Simulation summary

Within r²SCAN, HAlO2 (Pa-3) (+2.4% [001] uniaxial strain) is found to have a calculated Eg of 6.22 eV.
Zn5S4Te (R3m) was studied in PET-OMAD-S+D3(BJ) (machine-learned potential), where its VRH shear modulus G equals 29.51 GPa, its Hill Young's modulus EH equals 77.95 GPa, its elastic stiffness coefficient c11 equals 118.7 GPa, its elastic stiffness coefficient c12 equals 52.07 GPa, its elastic stiffness coefficient c13 equals 44.21 GPa and its elastic stiffness coefficient c33 equals 133.8 GPa.
MgMn2Se4 (Fd-3m) was studied in LDA (VWN), where its calculated Eg equals 0.00 eV.
Ti2SiGe3 (C222) (biaxially strained by +1% in the (001) plane) was studied in MACE-MPA-0 (machine-learned potential), where its volume equals 15.8 A^3/atom.
Within PET-MAD-S 1.6+D3(BJ) (machine-learned potential), Cd2SeTe (R3m) is found to have a volume of 31.4 A^3/atom.
VOF3 (P21/c) ((010) in-plane biaxial strain of +1.5%, no out-of-plane cell relaxation) was studied in LDA, where its harmonic mean of the directional hole effective masses equals 6.401 m₀.
LuGaAl2O6 (R3) was studied in PBE, where its me* equals 0.36 m₀.
Within AM05, MgZnO2 (R3m) (biaxially strained by -2.25% in the (10-10) plane) (remark: without LO-TO splitting) is found to have a highest phonon wavenumber at q = 0 (without LO–TO splitting) of 561 cm^-1.
Within r²SCAN, zinc-blende GaN (F-43m) is found to have a VRH shear modulus G of 113.2 GPa, a Hill Young's modulus EH of 285.3 GPa, an elastic stiffness coefficient c11 of 284.8 GPa, an elastic stiffness coefficient c12 of 154.6 GPa and an elastic stiffness coefficient c44 of 164.1 GPa. When it is measured, the C11 is 285 GPa (4.7 K, picosecond acoustics). When GaN (F-43m) is measured, the Young's modulus is 293 GPa (film, Berkovich nanoindentation), the C12 is 149 GPa (film, 515 nm, 295 K, surface Brillouin scattering) and the C44 is 157.7 GPa (film, 515 nm, 295 K, surface Brillouin scattering). When GaN (wurtzite, P63mc) is measured, the shear modulus is 121 GPa (single crystal, indentation).
Ni2Cu5 (R-3m) was studied in r²SCAN, where its calculated Eg equals 0.00 eV.
hcp Zr (biaxially strained by +3% in the (10-10) plane) was studied in PBE (remark: doubtful), where its Fermi-surface average of vF equals 2.829 10⁵ m/s and its elastic strain energy equals 18.97 meV per atom.
SrCuOS (Pmmm) (in the unit cell of CaCuOS) was studied in PBE (remark: doubtful), where its DOS within ~0.2 eV of EF equals 0.265 states/eV per atom.
KFeW2O8 (P-3m1) was studied in r²SCAN, where its net spin moment equals 0.00 Bohr magnetons per atom.
Ga2AlP3 (P3m1) (biaxially strained by -1% in the (0001) plane) was studied in CHGNet 0.3.0 (machine-learned potential) (remark: without LO-TO splitting), where its highest phonon wavenumber at q = 0 (without LO–TO splitting) equals 272 cm^-1.
Within PBEsol, Fe8CuNi3 (P-3m1) (at 4 GPa) is found to have a volume of 10.9 A^3/atom.
Within AM05, a sheet of VSnS2Se2 (+0.75% uniaxial strain in its plane, at right angles to a shortest lattice vector) is found to have a calculated Eg of 0.00 eV.